Simulation summary

[BLYP] GaPO4 [I-4]: shear modulus (VRH average) = 20.79 GPa, polycrystalline Young's modulus (Hill) = 49.78 GPa, elastic stiffness coefficient c11 = 61.32 GPa, elastic stiffness coefficient c12 = -7.70 GPa, elastic stiffness coefficient c13 = 22.78 GPa
[SevenNet-l3i5 (machine-learned potential)] Mn3Pd [Pm-3m] (remark: not the ground state): shear modulus (VRH average) = 64.84 GPa, polycrystalline Young's modulus (Hill) = 181.6 GPa, elastic stiffness coefficient c11 = 361.9 GPa, elastic stiffness coefficient c12 = 272.9 GPa, elastic stiffness coefficient c44 = 83.50 GPa, Poisson's ratio (Voigt–Reuss–Hill average) = 0.400
[SevenNet-0 (machine-learned potential)] bct Sn [I4/mmm] (remark: doubtful: it relaxed to a cell whose proportions differ from the given one's by over 8%): shear modulus (VRH average) = 3.89 GPa, polycrystalline Young's modulus (Hill) = 11.37 GPa, Poisson's ratio (Voigt–Reuss–Hill average) = 0.461, longitudinal sound velocity v_l (polycrystalline) = 2.752 km s⁻¹, S-wave velocity of the polycrystalline material = 0.743 km s⁻¹, Debye temperature from elastic constants = 83.17 K; vs observed: Sn (I41/amd): shear modulus 18 GPa (cast), Young's modulus 54.3 GPa (polycrystal, 291 K, cast, static or longitudinal vibrations), Poisson's ratio 0.33 (293 K, annealed), longitudinal speed of sound 3.43 km/s, transverse speed of sound 1.67 km/s (293 K, isotropic solid), Debye temperature 200 K (compiled low-temperature limit)
[LDA] Sr2CaMoO6 [Fm-3m]: shear modulus (VRH average) = 57.57 GPa, polycrystalline Young's modulus (Hill) = 152.2 GPa, elastic stiffness coefficient c11 = 305.8 GPa, elastic stiffness coefficient c12 = 61.39 GPa, elastic stiffness coefficient c44 = 32.91 GPa
[PET-OMAD-S (machine-learned potential)] WTi3Si8 [Amm2]: shear modulus (VRH average) = 88.47 GPa, polycrystalline Young's modulus (Hill) = 220.9 GPa
[GFN1-xTB (tight binding)] AlB3P4 [P-43m]: shear modulus (VRH average) = 76.59 GPa, polycrystalline Young's modulus (Hill) = 190.5 GPa, elastic stiffness coefficient c11 = 206.9 GPa, elastic stiffness coefficient c12 = 82.23 GPa, elastic stiffness coefficient c44 = 87.89 GPa
[MACE-MPA-0+D3(BJ) (machine-learned potential)] In8P3As5 [P2]: shear modulus (VRH average) = 23.53 GPa, polycrystalline Young's modulus (Hill) = 62.88 GPa, Poisson's ratio (Voigt–Reuss–Hill average) = 0.336, empirical Vickers hardness estimate = 3.553 GPa, longitudinal sound velocity v_l (polycrystalline) = 4.272 km s⁻¹, S-wave velocity of the polycrystalline material = 2.123 km s⁻¹
[PET-OMat-S (machine-learned potential)] Ag3Ni3Sn2 [Pmm2]: shear modulus (VRH average) = 32.33 GPa, polycrystalline Young's modulus (Hill) = 88.34 GPa
[PBE] Y3GaN4 [P-43m]: shear modulus (VRH average) = 33.04 GPa, polycrystalline Young's modulus (Hill) = 90.54 GPa, elastic stiffness coefficient c11 = 141.1 GPa, elastic stiffness coefficient c12 = 104.2 GPa, elastic stiffness coefficient c44 = 48.76 GPa
[PET-OMat-S (machine-learned potential)] NiPdCoMn [Pmmm]: shear modulus (VRH average) = 77.27 GPa, polycrystalline Young's modulus (Hill) = 194.5 GPa, Poisson's ratio (Voigt–Reuss–Hill average) = 0.258, longitudinal sound velocity v_l (polycrystalline) = 5.064 km s⁻¹, S-wave velocity of the polycrystalline material = 2.891 km s⁻¹, Debye temperature from elastic constants = 411.8 K
[PET-MAD-S 1.6 (machine-learned potential)] AlInPSb [Pmm2]: shear modulus (VRH average) = 27.97 GPa, polycrystalline Young's modulus (Hill) = 72.23 GPa, Poisson's ratio (Voigt–Reuss–Hill average) = 0.291, empirical Vickers hardness estimate = 4.224 GPa, longitudinal sound velocity v_l (polycrystalline) = 4.598 km s⁻¹, S-wave velocity of the polycrystalline material = 2.496 km s⁻¹
[MACE-MPA-0+D3(BJ) (machine-learned potential)] Sn3PtS5Se3 [Pm]: shear modulus (VRH average) = 23.55 GPa, polycrystalline Young's modulus (Hill) = 59.26 GPa, Poisson's ratio (Voigt–Reuss–Hill average) = 0.258
[MACE-MPA-0 (machine-learned potential)] open-framework Si (Si24) [Cmcm]: shear modulus (VRH average) = 41.20 GPa, polycrystalline Young's modulus (Hill) = 103.9 GPa, energy relative to the diamond cubic phase = 102.6 meV atom⁻¹, Poisson's ratio (Voigt–Reuss–Hill average) = 0.261, empirical Vickers hardness estimate = 6.221 GPa, longitudinal sound velocity v_l (polycrystalline) = 7.704 km s⁻¹; vs observed: Si (Fd-3m): shear modulus 66.2 GPa, Poisson's ratio 0.279, microindentation hardness 1150 kgf/mm², longitudinal speed of sound 8.97 km/s; Si (phase not stated): Young's modulus 170 GPa (polycrystal, 298 K, polysilicon, uncertainty 10 GPa)
[PBE] Ga2InAs3 [P63mc]: shear modulus (VRH average) = 32.26 GPa, polycrystalline Young's modulus (Hill) = 80.85 GPa, elastic stiffness coefficient c11 = 99.25 GPa, elastic stiffness coefficient c12 = 35.83 GPa, elastic stiffness coefficient c13 = 24.75 GPa, elastic stiffness coefficient c33 = 122.8 GPa
[PET-MAD-S 1.6 (machine-learned potential)] AlGa5N4As2 [P3m1]: shear modulus (VRH average) = 58.60 GPa, polycrystalline Young's modulus (Hill) = 151.6 GPa, elastic stiffness coefficient c11 = 186.3 GPa, elastic stiffness coefficient c12 = 79.97 GPa, elastic stiffness coefficient c13 = 79.44 GPa, elastic stiffness coefficient c33 = 259.9 GPa
[SevenNet-0+D3(BJ) (machine-learned potential)] Hf3S4Se2 [Cm]: shear modulus (VRH average) = 25.09 GPa, polycrystalline Young's modulus (Hill) = 63.09 GPa
[r²SCAN] MgPbAl4O8 [F-43m]: shear modulus (VRH average) = 46.75 GPa, polycrystalline Young's modulus (Hill) = 129.3 GPa, elastic stiffness coefficient c11 = 239.6 GPa, elastic stiffness coefficient c12 = 156.0 GPa, elastic stiffness coefficient c44 = 50.38 GPa
[MACE-MPA-0 (machine-learned potential)] ZrHfSe2Te2 [P2/m] (remark: doubtful: it relaxed to a cell whose proportions differ from the given one's by over 8%): shear modulus (VRH average) = 8.31 GPa, polycrystalline Young's modulus (Hill) = 19.46 GPa, Poisson's ratio (Voigt–Reuss–Hill average) = 0.171, longitudinal sound velocity v_l (polycrystalline) = 1.915 km s⁻¹, S-wave velocity of the polycrystalline material = 1.206 km s⁻¹, Debye temperature from elastic constants = 123.1 K
[PET-OMat-S (machine-learned potential)] MnW [Pm-3m] (remark: not the ground state): shear modulus (VRH average) = 44.85 GPa, polycrystalline Young's modulus (Hill) = 126.6 GPa, E − E(Cmmm) = -17.35 meV atom⁻¹, Poisson's ratio (Voigt–Reuss–Hill average) = 0.411
[PBEsol] GaIn3N4 [P-43m]: shear modulus (VRH average) = 61.46 GPa, polycrystalline Young's modulus (Hill) = 161.6 GPa, elastic stiffness coefficient c11 = 191.2 GPa, elastic stiffness coefficient c12 = 122.2 GPa, elastic stiffness coefficient c44 = 90.43 GPa, Poisson's ratio (Voigt–Reuss–Hill average) = 0.315
[PBEsol] cubic GeSe: shear modulus (VRH average) = 48.21 GPa, polycrystalline Young's modulus (Hill) = 116.9 GPa, elastic stiffness coefficient c11 = 189.5 GPa, elastic stiffness coefficient c12 = 6.97 GPa, elastic stiffness coefficient c44 = 30.53 GPa, Poisson's ratio (Voigt–Reuss–Hill average) = 0.213
[PBEsol] In4N3P [P-43m]: shear modulus (VRH average) = 41.78 GPa, polycrystalline Young's modulus (Hill) = 111.2 GPa, elastic stiffness coefficient c11 = 144.6 GPa, elastic stiffness coefficient c12 = 92.50 GPa, elastic stiffness coefficient c44 = 57.35 GPa, Poisson's ratio (Voigt–Reuss–Hill average) = 0.331
[SevenNet-l3i5 (machine-learned potential)] Ti2CN [P4/mmm]: shear modulus (VRH average) = 161.1 GPa, polycrystalline Young's modulus (Hill) = 400.6 GPa, elastic stiffness coefficient c11 = 463.4 GPa, elastic stiffness coefficient c12 = 159.2 GPa, elastic stiffness coefficient c13 = 147.1 GPa, elastic stiffness coefficient c33 = 510.7 GPa; vs observed: Ti2CN (alloy, Fm-3m): Young's modulus 430 GPa (sound velocity)
[PET-OMAD-S+D3(BJ) (machine-learned potential)] monoclinic InSe: shear modulus (VRH average) = 19.61 GPa, polycrystalline Young's modulus (Hill) = 51.84 GPa, E − E(P-6m2) = -32.23 meV atom⁻¹